S2 W1 in #194, sheet, thickness of 2 layers; SevenNet-0+D3(BJ) (machine-learned potential); cleavage energy 0.52 J/m²
ε-Fe, (10-10) face, 8.5 Å thick film; PET-OMAD-S (machine-learned potential); surface energy 3.26 J/m²; vs expt.: Fe (phase not stated): mean surface energy 2 J/m² (high temperature, creep of wires)
Ga2 In1 N6 Sc3 in #156, substitutional O impurity at the N site (O_N) (site 5 of 6), substituted fraction x = 1/24; r2SCAN; calculated widest gap near the Fermi level 1.467 eV; calculated gap between filled and empty levels 0.000 eV
Ba4 K1 O1 Sb3 in #140, neutral native O interstitial (O_i), supercell size: 36 atoms; PBE; calculated widest gap near the Fermi level 1.068 eV; calculated gap between filled and empty levels 1.068 eV
InGa3N4 in P3m1, Mn substituting for Ga (site 2 of 3), 16.7% Mn; PBEsol; lattice constant a 3.265 Å; lattice constant c 10.68 Å; mean distance from the doped site to its 4 nearest neighbours 1.958 Å
ordered In0.2Ga0.8As0.6Sb0.4 in #8; MACE-MPA-0 (machine-learned potential); formation energy -0.24 eV per atom
zinc-blende InSb in #216, substitutional Si impurity at the Sb site (Si_Sb), substituted fraction x = 1/16; PET-OMAD-S (machine-learned potential); substitution energy 0.99 eV
LiGeTaO5 in C2/c; PBEsol; lattice constant a 7.609 Å; lattice constant b 8.122 Å; lattice constant c 7.505 Å; vs expt.: a = 7.589, b = 8.13, c = 7.509 Å (diffraction structure determination, on the paper's own axes)